LuPt5 in P6/mmm by PET-OMat-S (machine-learned potential) => atomic volume 18.2 Å^3/atom
Sn₂Pb₇Si in Cm, monoclinic by MACE-MPA-0 (machine-learned potential) => atomic volume 38.3 Å^3/atom
wurtzstannite copper zinc germanium sulfide, +0.8% uniaxial strain along [010] by MACE-MPA-0+D3(BJ) (machine-learned potential) => atomic volume 18.4 Å^3/atom
Gd₃Al in P4mm, tetragonal by PET-OMat-S (machine-learned potential) (remark: not the ground state) => atomic volume 27.8 Å^3/atom
C4H7BrINTe2 in Cc, +1% uniaxial strain along [001] by HSE06 => atomic volume 18.6 Å^3/atom
Tl2ZnF4 in I4/mmm, +2% biaxial strain in the (001) plane by PBEsol => atomic volume 16.9 Å^3/atom
PdNi₅B₂ in Immm, orthorhombic by HISS => atomic volume 10.0 Å^3/atom
Ni3Te4 in R-3m, at 5 GPa by PBEsol => atomic volume 18.6 Å^3/atom
Cd₂Al₂S₄Se in P-3m1, trigonal by vdW-DF-cx => atomic volume 21.9 Å^3/atom
SrLaAgS₂Se in Cmcm, orthorhombic by r2SCAN => atomic volume 26.4 Å^3/atom
Co₂CuAl₃ in P4/mmm, tetragonal, -0.75% biaxial strain in the (100) plane by HSE06 => atomic volume 11.7 Å^3/atom
Nb₆MoCo₅ in Immm, orthorhombic by r2SCAN => atomic volume 15.0 Å^3/atom
full-Heusler FeCo₂Ga, at 1.5 GPa by SevenNet-0 (machine-learned potential) => atomic volume 11.6 Å^3/atom [experiment: FeCo2Ga (Fm-3m) at ambient pressure: volume 11.80 Å³/atom (diffraction)]
InGa₇Se₅S₃ in P3m1, trigonal, -1.5% biaxial strain in the (0001) plane by rev-vdW-DF2 => atomic volume 23.8 Å^3/atom
Hf₃Ni₂Si₃Ge in Cm, monoclinic by PBEsol => atomic volume 14.9 Å^3/atom
PbGeSi₄N₈ in I-4, tetragonal by MACE-MPA-0 (machine-learned potential) => atomic volume 11.3 Å^3/atom
Nb5Ge3 in I4/mcm, +0.5% biaxial strain in the (100) plane by PBEsol => atomic volume 16.6 Å^3/atom
Zn₄S₂SeTe in Pm, monoclinic, -0.8% biaxial strain in the (001) plane by PET-OMAD-S (machine-learned potential) => atomic volume 21.9 Å^3/atom
LaMoSbO6 in P312 by vdW-DF-cx => atomic volume 14.7 Å^3/atom
NbSe (niobium monoselenide) in P4/nmm, tetragonal by vdW-DF3-opt2 => atomic volume 18.3 Å^3/atom
Ba₂SrMoO₆ in Fm-3m, cubic by PET-OMAD-S (machine-learned potential) => atomic volume 15.6 Å^3/atom
TiNb₁₁ in Cmmm, orthorhombic by r2SCAN => atomic volume 17.9 Å^3/atom
Ag₂CdSnTeS₂Se in Cm, monoclinic, +2.4% uniaxial strain along [010] by PET-MAD-S 1.6+D3(BJ) (machine-learned potential) => atomic volume 27.1 Å^3/atom
SnFBr in C2/m, monoclinic by optB88-vdW => atomic volume 26.8 Å^3/atom